DFT results

| formula | symmetry | case | theory | remark | volume [Å³/atom] | experiment |
|---|---|---|---|---|---|---|
| trigonal Ga3AlAs2Sb2 | P3m1 | - | PET-OMat-S (machine-learned potential) | - | 27 | - |
| rhombohedral InGa4PAs4 | R3m | - | PET-OMat-S+D3(BJ) (machine-learned potential) | - | 23 | - |
| Ba2SrLa3Ca6 | I4mm | - | vdW-DF3-opt1 | - | 42 | - |
| rhombohedral InTe (indium telluride) | R-3m | -0.8% biaxial strain in the (0001) plane | PET-OMAD-S+D3(BJ) (machine-learned potential) | - | 33 | unstrained InTe (Fm-3m): volume 29.22 Å³/atom (diffraction) |
| cubic Cu7Ge (copper germanide) | Fm-3m | - | PET-OMat-S (machine-learned potential) | - | 12 | - |
| rhombohedral SnSi7 (tin silicide) | R3m | - | MS0 | - | 22 | - |
| orthorhombic In3P2N | Imm2 | - | optB88-vdW | - | 23 | - |
| monoclinic ZnV2O6 (zinc vanadium oxide) | C2 | - | PET-OMat-S (machine-learned potential) | doubtful: a label or description may not fit the structure that was computed | 15 | - |
| trigonal CsRbTeF6 | P3 | +0.5% biaxial strain in the (0001) plane | r²SCAN+SOC | - | 19 | - |
| orthorhombic intermetallic WMo5 | Cmmm | - | optPBE-vdW | - | 16 | - |
| hexagonal intermetallic MoRu3Co2 | P-6m2 | - | SevenNet-0 (machine-learned potential) | - | 13 | - |
| TiNbCu6 | P4/mmm | - | SevenNet-0 (machine-learned potential) | - | 13 | - |
| monoclinic Be2Sn2PAs3 | C2 | +3% biaxial strain in the (001) plane | PBEsol | - | 22 | - |
| cubic BaPdO3 (barium palladium oxide) | Pm-3m | - | PBEsol | - | 13 | - |
| tetragonal Cs2CdCl2Br2 | I4/mmm | - | WC | - | 35 | - |
| Si3Ge2Sn | I-4m2 | at 3 GPa | PET-MAD-S 1.6 (machine-learned potential) | - | 22 | - |
| tetragonal AlGa2Ge (aluminum gallium germanide) | P4/mmm | - | r²SCAN | - | 18 | - |
| tetragonal intermetallic Pt3Pd | I4/mmm | +3% biaxial strain in the (001) plane | r²SCAN | - | 15 | - |
| cubic Fe3PdC (iron palladium carbide) | Pm-3m | - | r²SCAN | - | 12 | - |
| Mg2CuGa3 | Pmm2 | - | r²SCAN+rVV10 | - | 17 | - |
| FrBrCl | C2/m | at 3 GPa | PBEsol | - | 35 | - |
| tetragonal Na2HgTe2 (sodium mercury telluride) | I4/mmm | - | MACE-MPA-0 (machine-learned potential) | - | 37 | - |
| hexagonal InAl3S4 (indium aluminum sulfide) | P63mc | - | LDA | - | 22 | - |
| cubic intermetallic MnNi7 | Fm-3m | -0.75% biaxial strain in the (001) plane | MACE-MPA-0 (machine-learned potential) | - | 11 | - |